Computed values

Ga₃P₂As (space group P3m1) | HSE06@PBE | theoretical band gap 2.04 eV
GaInSe₂ (space group P3m1), two-dimensional crystal, 1-layer slab | HSE06@PBE | theoretical band gap 2.35 eV
Cs₂SiCl₆ (space group Fm3̄m) | LDA | theoretical band gap 3.12 eV
α-quartz silicon dioxide(0001) surface, t_film = 12.7 Å | HSE06@PBE | theoretical band gap 5.69 eV [expt.: bulk SiO2 (quartz, P3121): band gap = 9.0 eV (approximate)]
GaMg₂AgSe₄ (space group Pmn2₁) | HSE06@PBE | theoretical band gap 2.51 eV
NiTeSe (space group P3m1) | PBE | theoretical band gap 0.00 eV
AlPO4 (space group I-4), (100) surface, 10.1 Å film | HSE06@PBE | theoretical band gap 5.76 eV [expt.: bulk AlPO4 (phase not stated): optical gap = 8.1 eV]
ferroelectric lithium tantalate(112̄0) surface (space group R3c), t_film = 7.8 Å | r²SCAN | theoretical band gap 3.60 eV [expt.: bulk LiTaO3 (R3c): band gap = 4.7 eV]
m-zirconium oxide(010) surface, t_film = 10.5 Å | HSE06@PBE | theoretical band gap 3.52 eV [expt.: bulk ZrO2 (P21/c): band gap = 5.3 eV]
AlGa₄P₂As₃ (space group Cm) | PBEsol | theoretical band gap 1.16 eV
cubic lithium iodide(001) surface, t_film = 11.8 Å | LDA | theoretical band gap 4.13 eV [expt.: bulk LiI (Fm-3m): band gap = 6.4 eV]
Si₂CGe(110) surface (space group I4̄2d), t_film = 3.5 Å | PBEsol | theoretical band gap 0.68 eV
Y₃Na₃Se₅S (space group Cm) | rVV10 | theoretical band gap 1.85 eV
Ni₆PtPdCo₆Fe₂ (space group I4̄2m) | PBEsol | theoretical band gap 0.00 eV
Cu₂Ni(111) surface (space group Fm3̄m), t_film = 15.9 Å | HSE06 | theoretical band gap 0.00 eV
ZnGeN2 (space group R-3m), (10-10) surface, 4.3 Å film | HSE06+D3(BJ) | theoretical band gap 0.00 eV [expt.: bulk ZnGeN2 (Pna21): band gap = 3.3 eV (approximate value)]
AgPS₃ (space group C2/m) | PBEsol | theoretical band gap 1.20 eV
ZrTiO₄ (zirconium titanate) (space group P2/c) | HSE06 | theoretical band gap 4.40 eV [expt.: ZrTiO4 (alloy, Pbcn): band gap = 3.65 eV (diffuse reflectance at room temperature)]
rock-salt yttrium mononitride(110) surface (space group Fm3̄m), t_film = 3.5 Å | PBE | theoretical band gap 0.81 eV [expt.: bulk YN (Fm-3m): band gap = 1.5 eV]
VAsBr (space group P3m1) | PBE+D3(BJ) | theoretical band gap 0.00 eV
Y2PtZn (space group P4/mmm), (110) surface, 12.6 Å film | r²SCAN | theoretical band gap 0.00 eV
MgGeN₂ (magnesium germanium nitride) (space group P3m1), (112̄0) surface plane, t_film = 6.4 Å | HSE06@PBE | theoretical band gap 2.33 eV [expt.: MgGeN2 (Pna21): band gap = 4.28 eV (film, optical transmittance)]
perovskite barium tin oxide | HSE06 | theoretical band gap 2.73 eV [expt.: band gap = 3.1 eV (perovskite)]
Ge₂AsP (space group Cm), two-dimensional crystal, 2-layer stack | PBE0@PBE | theoretical band gap 1.90 eV